Compound & Space group & experimental value & Method & Remark & Result \\
\hline
MnCoNiGe & F-43m & - & PBEsol & - & density 8.84 g/cc; density of states at the Fermi level 1.00 per eV per atom \\
rubidium niobate & I4/m & - & r2SCAN & - & formation energy -2.57 eV per atom \\
LiNi$_3$Fe$_2$O$_8$ & R-3m & - & r²SCAN+U & - & volume 9.7 Å³/atom \\
monoclinic RuCl2F2 & No. 14 & - & r²SCAN+rVV10 & - & volume 17.5 Å³/atom \\
SrZn$_2$P$_2$ & P-3m1 & SrZn2P2 (P-3m1): highest zone-centre phonon 313 cm⁻¹ (film, Raman) & r2SCAN & without LO-TO splitting & highest phonon wavenumber at q = 0 (without LO–TO splitting) 303 cm^-1 \\
Mg$_2$GeTeBr$_4$ & P3m1 & - & HSE06 & - & theoretical E$_g$ (direct) 2.04 eV \\
CsBaAs & P4/nmm & - & PBE & - & theoretical band gap 0.75 eV \\
LiMgCuSi & F-43m & - & PBE & - & density 3.54 g/cc; cohesive energy (E$_{coh}$) 2.93 eV per atom; density of states at the Fermi level 0.11 per eV per atom \\
orthorhombic Cu2NdLi5 & No. 63 & - & r2SCAN & - & formation energy -0.04 eV per atom \\
GdCrNbN$_4$ & Amm2 & - & r2SCAN & - & volume 11.2 Å³/atom \\
TbNiIn & P-62m & - & PBE & - & incompressibility 86 GPa \\
Au4In & P21/m & - & r2SCAN & - & formation energy -0.11 eV per atom \\
Eu$_2$I$_3$Br & P2$_1$/m & - & r²SCAN+rVV10 & - & largest atom-resolved magnetic moment 6.92 Bohr magnetons; spontaneous magnetization 0.79 T; E(lowest non-FM order) − E(FM) 1 meV per magnetic atom \\
PuBC & Cmcm & - & PBE & - & net magnetization 0.00 Bohr magnetons per atom \\
Mn$_3$Co$_6$Ge$_2$Si & P-3m1 & - & r2SCAN & - & net magnetization 1.25 Bohr magnetons per atom \\
YMgAu2 & Fm-3m & - & PBE & - & elastic shear modulus 18 GPa; Young's modulus (Y) 50 GPa \\